Computed values

zincblende boron monophosphide; B3LYP; theoretical E_gap: 2.76 eV; vs observed: band gap = 2.0 eV (300 K)